PrTi2Al20 in Fd-3m, cubic, (100) slab, outermost layer a half-occupied layer of Al, subsurface Al; r²SCAN; vacuum work function 4.2 eV
CsSmSiS4 in P212121, orthorhombic, Cs antisite on the Sm site, in the growth that favours it most; r2SCAN+rVV10 with HSE06 band edges; E_form at the VBM (q = -1) 3.42 eV; E_form at the VBM (q = -2) 4.99 eV
α-Cu2P2O7, neutral P-site vacancy, P-rich; r²SCAN; formation enthalpy 11.0 eV
NpPd2Si2 in I4/mmm, tetragonal, (103) slab, outermost layer Pd, subsurface Si; r²SCAN; surface energy γ 1.4 J m⁻²
alpha-MgAgSb, H in an interstitial position, in the growth that favours it most; r2SCAN with HSE06 band edges (remark: further charges may be stable); defect formation energy with E_F halfway between the VBM and CBM 1.74 eV
monoclinic ZrO2, Y at the Zr position next to Ge at the Zr position; HSE06 (remark: shallow levels aren't counted); lowest stable q -3 e
Bi12TiO20 in I23; r²SCAN; V/N 16 A^3/atom; vs lab value: volume = 16.09 Å³/atom (293 K, diffraction)
MgTa2Ir3Sb3 in Cc, monoclinic, O at the Sb position, site 4a at 0.27 0.42 0.75, in the growth that favours it most; r2SCAN with HSE06 band edges (remark: further charges may be stable); defect formation energy with E_F halfway between the VBM and CBM 6.00 eV
RbAg3S2 in C2/m, monoclinic, H in an interstitial position; r2SCAN with HSE06 band edges (remark: further charges may be stable); (+1/-1) defect level above the top of the valence band 1.04 eV; (+1/-1) defect level below the bottom of the conduction band 0.11 eV
spinel Ni3O4, (311) slab, outermost layer 3 O, subsurface O; r²SCAN; vacuum work function 5.8 eV
C8H7CoN3O2S2 in P-1, triclinic, (011) slab, outermost layer S, subsurface C, from the bulk band edges; r2SCAN+rVV10; ionization potential (IP) 5.7 eV
Nb4VSi3 in I4/mcm, (110) surface, ending in 2 Nb over Si and, on the other side, ending in V2Si2 over 2 Nb; r²SCAN; mean surface energy γ 2.62 J m⁻²; mean surface stress (f_xx + f_yy)/2 (tension positive) 2.1 N/m
YBiO3 in Pnma, (100) surface, ending in 2 O over O, from the bulk band edges; HSE06; ionization potential (IP) 6.3 eV
Nb2CP MAX phase, neutral P-site vacancy, P-rich; r²SCAN; formation enthalpy 2.5 eV
beta-Si3N4 in P63/m, C on Si's site next to Ti on Si's site; HSE06 (remark: some electrons of C_Si–Ti_Si(-4) may be the host's own; C_Si–Ti_Si(-4) may not be converged); net spin magnetic moment m_s at defect charge -4 0 μ_B
BaY2S4 in Pnma, (100) surface, ending in Ba over S, from the bulk band edges; r2SCAN+rVV10; E_vac − E_CBM 2.5 eV
Y3Pd4 in R-3, rhombohedral, (11-20) slab, outermost layer Pd, subsurface Y; r²SCAN; average surface stress (f_xx + f_yy)/2 (positive in tension) 1.1 N/m
Cu2CdGeSeS3 in Cm, monoclinic, (010) slab, outermost layer CuS, subsurface CdGeSeS, from the bulk band edges; r²SCAN; E_vac − E_CBM 4.9 eV
BaGeF6 in R-3m, As on Ge's site; r2SCAN with HSE06 band edges; spectral width of the emission at T = 300 K (h⁺ capture, initial q = -1) 0.87 eV
Ge-I, substitutional Sn next to substitutional Si; HSE06 (remark: shallow levels aren't counted); q (only stable state) 0 e
Si, migration of the W interstitial, diamond-cubic, charge state +1, unpaired electrons: 1; HSE06 (remark: If the spin changes on the way, to 3 unpaired electrons, the barrier in r2SCAN could be as low as 2.05 eV; If the spin changes on the way, to 3 unpaired electrons, the barrier in HSE06 could be as low as 1.92 eV); three-dimensional diffusion barrier 2.12 eV
m-HfO2, Zr at the Hf position next to Sr at the Hf position; HSE06 (remark: the host may rearrange around Sr_Hf(0)); complex binding energy (neutral defects, positive = bound) -0.45 eV
Mo2Ga2C in P63/mmc, hexagonal, dilute B at the C position; r²SCAN; solution energy referenced to the solute chemical potential at saturation 0.33 eV; volume change of the host lattice -1.7 Å³ per solute atom
ordered Hf0.5Ti0.5O2 in P2/c, monoclinic, Ti-site vacancy; r2SCAN with HSE06 band edges; number of unpaired electrons (q = +4) 2; number of unpaired electrons (q = +2) 0.00; number of unpaired electrons (q = +1) 1; number of unpaired electrons (q = 0) 0.00; number of unpaired electrons (q = -4) 0.00
C16H16O5S in P-1, triclinic, N at the O position, site 2i at 0.38 0.75 0.55, in equilibrium with the phases into which the crystal would decompose; r2SCAN+rVV10 with HSE06 band edges; E_form at the VBM (q = +1) 1.41 eV; E_form at the VBM (q = 0) 1.32 eV; E_form at the VBM (q = -1) 4.13 eV
Y6P2Se3S in C2/m, monoclinic, (001) slab, outermost layer a half-occupied layer of S, subsurface Y; r²SCAN; outward relaxation of surface S atoms relative to the slab center -0.06 Å
Cu2TiSe3 in C2/m, monoclinic, Cu antisite on the Ti site; r2SCAN with HSE06 band edges (remark: further charges may be stable); (-1/-2) defect level above the top of the valence band 0.69 eV; (-1/-2) defect level below the bottom of the conduction band 0.15 eV
DyPd2Sn in Fm-3m, (100) surface, ending in half a plane of Pd over DySn; r²SCAN; average surface stress (f_xx + f_yy)/2 (positive in tension) 1.5 N/m
TlSn2Br5 in I4/mcm, (101) surface, ending in half a plane of Br over Br and Sn; r2SCAN+rVV10; surface energy γ 0.2 J m⁻²
La2IrPd3Ga4 in P-4m2, tetragonal, (100) slab, outermost layer LaIrPdGa2, subsurface LaPd2Ga2; r²SCAN; vacuum work function 3.8 eV
tetradymite-type Sb2Te2Se in R-3m, (01-18) surface, ending in Te over Sb; r2SCAN+rVV10; outward relaxation of surface Te atoms relative to the slab center -0.08 Å
α-Ca, (111) slab, outermost layer Ca, subsurface Ca; r²SCAN; average surface stress (f_xx + f_yy)/2 (positive in tension) 0.0 N/m